crystal	space group	case	theory	remark	result	experiment
carbon	Fd-3m, no. 227	(001) in-plane biaxial strain of -1%	Tersoff (force field)	-	volume 5.6 Å³/atom	unstrained C (Fd-3m): volume = 5.67 Å³/atom (293 K, diffraction)
ordered Ta0.5Nb0.5N	P-6m2, no. 187	-	MACE-MPA-0 (machine-learned potential)	-	formation energy -1.09 eV/atom	-
Ti2CuAl	P4/mmm, no. 123	-	PBEsol	without LO-TO splitting	highest zone-center phonon frequency 317 cm-1	-
BaIr2P2	I4/mmm, no. 139	-	LDA	-	density of states within about 0.2 eV of the Fermi level 0.519 states/eV per atom	-